Simulation summary

Formula, Space group, System, Method, Calculated Eg (direct) [eV], lab value
tetragonal BaWO4, -, under 6 GPa, r2SCAN+SOC, 5.262, -
monoclinic CaGeAs2O8, C2/m, -, N12-SX, 5.086, -
tetragonal BaAu2O4, I41/a, -1.2% uniaxial strain parallel to [001], PBE0, 3.932, -
monoclinic Tl3SeCl, C2/m, cell parameters taken from Tl3SCl, HISS+SOC, 1.194, -
NiAs-type MgTe, P63/mmc, +4.5% shear strain between [1-100] and [11-20], HSE06, 2.707, unstrained MgTe (F-43m): band gap 3.67 eV (2 K)
InGaAsP, I212121, -, HISS, 1.708, -
orthorhombic Ba2PtO4, Cmmm, -, TPSS, 0.776, -
monoclinic InNbO4, C2/m, -, DD-RSH-CAM, 6.820, -
tetragonal Na2CdSnO4, I-4, -, PBEsol, 1.598, -
orthorhombic BFCl2, Cmcm, under 1.5 GPa, rSCAN, 5.813, -
monoclinic Mo3S3Se2Te, Cm, "(001) plane strained biaxially by +1.5%, remaining dimensions unchanged", r2SCAN+D3(BJ), 1.324, -
hexagonal KAgF2, P63/mmc, -, HSE06, 4.064, -
tetragonal AlBP2, P-4m2, +1% biaxial strain parallel to (001), r2SCAN, 1.037, -
tetragonal CaAg2O4, I41/a, -, LDA, 1.156, -
tetragonal CuAlSnSe4, I-4, "(001) plane strained biaxially by +2%, remaining dimensions unchanged", LAK, 1.131, -
hexagonal Ba3As2P, P-62m, -, B1WC, 1.284, -